Calculations on Cs₃NaMoWO₈ [P3m1] with HSE06 yield a volume of 21.2 Å³ per atom.
As measured, unstrained TaC (Fm-3m) has a volume of 11.04 Å³/atom (diffraction). With HSEsol, we obtain for rock-salt tantalum carbide [Fm3̄m] ([110] axis strained uniaxially by +1.5%) a volume of 10.9 Å³ per atom.
When LiMgPdSn (F-43m) is measured, the volume is 16.54 Å³/atom (diffraction). With PBEsol, we obtain for LiMgPdSn [F4̄3m] a volume of 16.6 Å³ per atom.
With HSE06, we obtain for Mg₆Hf₂ZrIn₃ [C2/m] (4 GPa) a volume of 20.2 Å³ per atom.
With optPBE-vdW, we obtain for PtAgCuAl [P4₂/mmc] a volume of 15.0 Å³ per atom.
Calculations on ordered Mg₀.₅Cd₀.₅Te [I4̄2d] with PBEsol yield a volume of 33.8 Å³ per atom.
With r2SCAN+D4, we obtain for Ga₆PAs₃Sb₂ [P3m1] a volume of 24.0 Å³ per atom.
With PBEsol, we obtain for SnGe₅S₂Te₄ [Cm] a volume of 24.8 Å³ per atom.
Calculations on TiZr [I4/mmm] with PET-OMAD-S (machine-learned potential) yield a volume of 19.2 Å³ per atom.
Calculations on Ti₄Fe [I4/m] with SOGGA yield a volume of 14.7 Å³ per atom.
Calculations on GeSi₅ [P3m1] with Tersoff (force field) yield a volume of 20.4 Å³ per atom.
With r2SCAN, we obtain for Mg₃RhAl₃Si₂ [P6̄2m] a volume of 16.9 Å³ per atom.
Experiment gives unstrained CdSe (P63mc) a volume of 28.05 Å³/atom (diffraction). With MS2, we obtain for NaCl-type cadmium selenide (-2.4% isotropic strain within the (110) plane) a volume of 22.1 Å³ per atom.
In experiments on unstrained CV2 (Pbcn), the volume is 10.99 Å³/atom (diffraction). With rVV10, we obtain for CV₂ [P3̄m1] ([112̄0] axis strained uniaxially by -2.4%) a volume of 10.9 Å³ per atom.
With HSE03, we obtain for Cu₂InN [R3̄m] a volume of 13.9 Å³ per atom.
With PBEsol, we obtain for ScIn₂N₃ [P3m1] (-2% isotropic strain within the (0001) plane) a volume of 14.7 Å³ per atom.